At the r²SCAN level, NaOsF6 (R-3) shows an average volume per atom of 13.1 Å³/atom.

At the LDA (VWN) level, Hf3C2 (R-3m, no. 166) shows a calculated band-gap energy of 0.00 eV.

According to DFT-LDA, IrAsTe (Pmn21) (-2% biaxial strain in the (100) plane) has a calculated lowest direct band-gap energy E_dir of 1.325 eV.

At the LAK level, CuNi2Ta (I4/mmm, no. 139) shows a calculated band-gap energy of 0.00 eV.

According to GGA-PBEsol, CaLiTeI (R3m, no. 160) has an electron band mass of 0.32 m_e.

According to DFT-LDA, Cu2ZnGeTe4 (I-4) (-1.5% biaxial strain in the (001) plane) has an average volume per atom of 25.9 Å³/atom.

According to Tersoff (force field), ordered Ge0.125Si0.875 (Cm, no. 8) ((001) plane strained biaxially by -0.8%) has a strain energy of 1.396 meV per atom and a direction-averaged in-plane stress σ_ip (positive for tension) of -1.379 GPa.

At the MACE-MPA-0 (machine-learned potential) level, 15R-ZnS (R3m, no. 160) (uniaxial strain ε = +1.2% along [11-20]) shows a strain energy of 0.751 meV per atom and a uniaxial normal stress (compression negative) of 0.987 GPa.

At the GGA-PBEsol level, Au2BaSiTe3Se (P1, no. 1) shows a calculated band-gap energy of 0.24 eV.

According to GGA-PBEsol, Ga5InAs6 (P3m1, no. 156) has a lowest zone-centre optic mode frequency (negative when imaginary) of 33.75 cm^-1.

According to PET-MAD-S 1.6 (machine-learned potential), MgCa2F6 (I4/mmm, no. 139) has a ΔH_f of -3.97 eV/atom.

Experiment gives IrSn2 (Fm-3m) a volume of 21.22 Å³/atom (diffraction). According to HSE, IrSn2 (P42/mnm) has an average volume per atom of 24.5 Å³/atom.